{"formula": "rhombohedral LiSn₂As₂", "sg": "#166", "xc": "vdW-DF2", "cell parameter a [Å]": 4.196, "lattice parameter c [Å]": 27.120}
{"formula": "orthorhombic Bi₂I₄O₁₃", "sg": "#19", "measured": "a = 5.683, b = 12.394, c = 16.849 Å (163 K, diffraction, on the paper's own axes)", "xc": "rev-vdW-DF2", "cell parameter a [Å]": 5.683, "lattice constant b [Å]": 12.367, "lattice parameter c [Å]": 16.932}
{"formula": "alpha-SnSe", "sg": "#62", "measured": "a = 11.53 Å (low-temperature orthorhombic, Pnma setting, powder XRD, on the paper's own axes)", "xc": "r2SCAN+D3", "cell parameter a [Å]": 11.527, "lattice constant b [Å]": 4.115, "lattice parameter c [Å]": 4.595}
{"formula": "rocksalt UN", "measured": "a = 4.884 Å (NaCl type)", "xc": "vdW-DF2", "cell parameter a [Å]": 5.028}
{"formula": "La₂Zr₂O₇ pyrochlore", "measured": "a = 10.793 Å (298 K)", "xc": "rVV10", "cell parameter a [Å]": 10.905}
{"formula": "thio-LISICON Li₄GeS₄", "measured": "a = 14.034, b = 7.755, c = 6.15 Å (diffraction, on the paper's own axes)", "xc": "MS2", "cell parameter a [Å]": 13.940, "lattice constant b [Å]": 7.700, "lattice parameter c [Å]": 6.146}
{"formula": "D022 TaPd₃", "measured": "a = 3.88, c = 7.978 Å (diffraction)", "xc": "optB88-vdW", "cell parameter a [Å]": 3.924, "lattice parameter c [Å]": 8.056}
{"formula": "cubic PtCu₃", "sg": "#221", "measured": "a = 3.717 Å (cubic)", "xc": "r2SCAN", "cell parameter a [Å]": 3.684}
{"formula": "orthorhombic La₃LuSe₆", "sg": "#58", "measured": "a = 14.62, b = 17.574, c = 4.154 Å (193 K, diffraction, on the paper's own axes)", "xc": "AM05", "cell parameter a [Å]": 14.558, "lattice constant b [Å]": 17.513, "lattice parameter c [Å]": 4.139}
{"formula": "defect chalcopyrite ZnGa₂S₄", "measured": "a = 5.274, c = 10.44 Å (thiogallate)", "xc": "MS2", "cell parameter a [Å]": 5.309, "lattice parameter c [Å]": 10.401}
{"formula": "orthorhombic PbBr₂", "measured": "a = 8.059, b = 4.732, c = 9.54 Å (diffraction, on the paper's own axes)", "xc": "LDA", "cell parameter a [Å]": 7.814, "lattice constant b [Å]": 4.615, "lattice parameter c [Å]": 9.404}
{"formula": "Li", "sg": "Im-3m", "measured": "a = 3.509 Å (bcc, 293 K)", "xc": "revPBE+D3", "cell parameter a [Å]": 3.263}
{"formula": "cubic LaIn₃", "sg": "#221", "measured": "a = 4.732 Å", "xc": "rVV10", "cell parameter a [Å]": 4.829}
{"formula": "orthorhombic LaScO3", "sg": "Pnma", "measured": "a = 5.794, b = 8.095, c = 5.678 Å (295 K, on the paper's own axes)", "xc": "optB88-vdW", "cell parameter a [Å]": 5.812, "lattice constant b [Å]": 8.104, "lattice parameter c [Å]": 5.686}
{"formula": "C15 ZrCr₂", "measured": "a = 7.193 Å (MgCu2 type)", "xc": "BEEF-vdW", "cell parameter a [Å]": 7.147}
{"formula": "1:2 ordered perovskite Ba₃MgTa₂O₉", "measured": "a = 5.774, c = 7.094 Å (1:2 ordered hexagonal perovskite)", "xc": "r2SCANh", "cell parameter a [Å]": 5.770, "lattice parameter c [Å]": 7.089}
{"formula": "tetragonal ordered In₀.₅Al₀.₅P", "sg": "#122", "xc": "r2SCAN", "cell parameter a [Å]": 5.691, "lattice parameter c [Å]": 11.327}
{"formula": "monoclinic SmNbO₄", "sg": "#15", "measured": "b = 11.18 Å (powder XRD, on the paper's own axes)", "xc": "r2SCAN+D4", "cell parameter a [Å]": 7.185, "lattice constant b [Å]": 11.165, "lattice parameter c [Å]": 5.140, "angle β between lattice vectors a and c [°]": 131.61}
{"formula": "tetragonal Zr₂Ag", "sg": "#139", "measured": "a = 3.246, c = 12.004 Å (MoSi2 type)", "xc": "r2SCANh", "cell parameter a [Å]": 3.268, "lattice parameter c [Å]": 11.984}
{"formula": "Cs₃Bi₂Br₉ perovskite", "measured": "a = 7.956, c = 9.841 Å (powder XRD)", "xc": "revTPSS", "cell parameter a [Å]": 8.134, "lattice parameter c [Å]": 10.020}
{"formula": "orthorhombic LiBH₄", "xc": "SCAN", "cell parameter a [Å]": 7.145, "lattice constant b [Å]": 4.347, "lattice parameter c [Å]": 6.542}
{"formula": "inverse spinel MgIn₂S₄", "sg": "#74", "xc": "BEEF-vdW", "cell parameter a [Å]": 7.751, "lattice constant b [Å]": 7.673, "lattice parameter c [Å]": 10.851}
{"formula": "orthorhombic NiB", "sg": "#63", "measured": "a = 2.925, b = 7.396, c = 2.966 Å (diffraction, on the paper's own axes)", "xc": "rev-vdW-DF2", "cell parameter a [Å]": 2.941, "lattice constant b [Å]": 7.338, "lattice parameter c [Å]": 2.975}
{"formula": "orthorhombic LaAl", "sg": "#63", "xc": "vdW-DF2", "cell parameter a [Å]": 9.681, "lattice constant b [Å]": 7.881, "lattice parameter c [Å]": 5.935}
{"formula": "hexagonal GdAgGe", "sg": "#189", "measured": "a = 7.17, c = 4.241 Å (hexagonal ZrNiAl-type, single crystal, 300 K, powder XRD)", "xc": "r2SCAN+rVV10", "cell parameter a [Å]": 7.149, "lattice parameter c [Å]": 4.224}
{"formula": "tetragonal Ru₂Ge₃", "sg": "#116", "measured": "a = 5.67, c = 9.184 Å (diffraction)", "xc": "revTPSS", "cell parameter a [Å]": 5.711, "lattice parameter c [Å]": 9.218}
{"formula": "monoclinic LiSrBO₃", "sg": "#14", "measured": "a = 6.476, b = 6.684 Å (diffraction, on the paper's own axes)", "xc": "PBE0", "cell parameter a [Å]": 6.587, "lattice constant b [Å]": 6.640, "lattice parameter c [Å]": 7.787, "angle β between lattice vectors a and c [°]": 123.70}
{"formula": "antifluorite Mg₂Ge", "sg": "#225", "measured": "a = 6.38 Å (300 K)", "xc": "revTPSS", "cell parameter a [Å]": 6.368}
{"formula": "γ-Ni₃₁Si₁₂", "measured": "a = 6.671, c = 12.288 Å (diffraction)", "xc": "rVV10", "cell parameter a [Å]": 6.701, "lattice parameter c [Å]": 12.350}
{"formula": "orthorhombic MoI₂", "sg": "#64", "measured": "a = 15.803, b = 12.562, c = 12.562 Å (diffraction, on the paper's own axes)", "xc": "r2SCAN-L", "cell parameter a [Å]": 16.577, "lattice constant b [Å]": 12.804, "lattice parameter c [Å]": 12.800}
{"formula": "Heusler LiPd2Ge", "sg": "Fm-3m", "measured": "a = 6.008 Å (Heusler L21, 300 K, powder XRD)", "xc": "optB88-vdW", "cell parameter a [Å]": 6.079}
{"formula": "scheelite-type HfGeO₄", "measured": "a = 4.862, c = 10.497 Å", "xc": "PBE+D3", "cell parameter a [Å]": 4.879, "lattice parameter c [Å]": 10.561}